- HfRu2Sb (space group P4/mmm): MN15-L DOS near E_F (about ±0.2 eV) 0.362 states/eV per atom, average band velocity magnitude at E_F 4.616 10⁵ m/s
- CaMn2P2 (space group P-3m1), +1.5% uniaxial strain parallel to [0001]: r2SCAN+SOC DOS near E_F (about ±0.2 eV) 0.698 states/eV per atom, largest on-site spin moment 3.053 μB, max. abs. orbital moment on a single atom 0.005 μB; vs experiment: unstrained CaMn2P2 (P-3m1): ordered moment = 4.2 μB (single crystal, for Mn, 6 K, single-crystal neutron diffraction)
- MgLa (space group P4/nmm): LDA DOS near E_F (about ±0.2 eV) 1.165 states/eV per atom
- BaZn (space group Pm-3m): r2SCAN+D4 DOS near E_F (about ±0.2 eV) 0.761 states/eV per atom, average band velocity magnitude at E_F 6.291 10⁵ m/s
- Hf3VN (space group Pm-3m), on the lattice of Hf3TiN: r²SCAN (remark: doubtful) DOS near E_F (about ±0.2 eV) 0.799 states/eV per atom, largest on-site spin moment 1.893 μB
- Ti2RuAl (space group Immm): MS0 DOS near E_F (about ±0.2 eV) 0.853 states/eV per atom, average band velocity magnitude at E_F 2.971 10⁵ m/s
- FeB-type HfSi (space group Pnma), +0.5% biaxial strain in the (100) plane: LAK DOS near E_F (about ±0.2 eV) 0.197 states/eV per atom
- HfSiP2 (space group Pm): GGA-PBEsol DOS near E_F (about ±0.2 eV) 0.030 states/eV per atom, shear modulus (VRH average) 92.37 GPa, E_VRH 224.2 GPa, VRH Poisson's ratio 0.213, v_L (polycrystal) 6.049 km/s, v_t (polycrystal) 3.651 km/s